Comparing methods with experiment: lattice constant c

LuSeH (P-6m2): calculated: r2SCAN 3.836 Å; HSE06 3.845 Å | measured: 3.824 Å
CdCl2-type CdBr2: calculated: PBE+D3(BJ) 18.89 Å; rev-vdW-DF2 18.85 Å; r2SCAN+D3(BJ) 18.87 Å | measured: 18.67 Å (CdCl2 type); 18.841 Å (CdCl2 type); 18.8 Å (C19)
ErCr4Al8 (I4/mmm): calculated: PBE 5.05 Å | measured: 5.123 Å (CeMn4Al8 type)
beta′-NbRu: calculated: PBE 3.414 Å; PBEsol 3.367 Å; r2SCAN 3.387 Å | measured: 3.38 Å (diffraction); 3.332 Å (β' martensite, tetragonal, intermediate-temperature phase); 3.408 Å (diffraction)
EuOF (R-3m): calculated: PBEsol 19.18 Å | measured: 19.344 Å (rhombohedral); 19.34 Å (rhombohedral, hexagonal axes)
chiolite (Na5Al3F14): calculated: PBE0 10.45 Å; PBE 10.57 Å; r2SCAN 10.38 Å; LDA 10.18 Å; optB86b-vdW 10.46 Å; B3LYP 10.48 Å; revPBE+D3 10.54 Å; HSE06 10.45 Å | measured: 10.41 Å (chiolite); 10.402 Å (chiolite, single crystal, 298 K, X-ray diffraction); 10.39 Å (chiolite, powder, 298 K, X-ray diffraction)
HfGeTe (P4/nmm): calculated: PBEsol 8.443 Å | measured: 8.5 Å
Co2TlSe2 (I4/mmm): calculated: PBEsol 13.2 Å | measured: 13.54 Å (X-ray diffraction); 13.44 Å (diffraction)
Cs3NiO2 (P42/mnm): calculated: r2SCAN 7.758 Å | measured: 8.084 Å (298 K, powder X-ray diffraction)
KDyO2 (R-3m): calculated: PBEsol 18.46 Å | measured: 18.57 Å (α-NaFeO2 type, X-ray powder diffraction)
stannite-type Cu2HgSnS4: calculated: PBEsol 10.88 Å; r2SCAN 10.93 Å; PBE 11.06 Å | measured: 10.882 Å (tetragonal); 10.893 Å (powder XRD); 10.895 Å (tetragonal); 10.88 Å (stannite, 300 K)
Mg9Si5 (P63/m): calculated: r2SCAN 12.29 Å | measured: 12.15 Å (β′)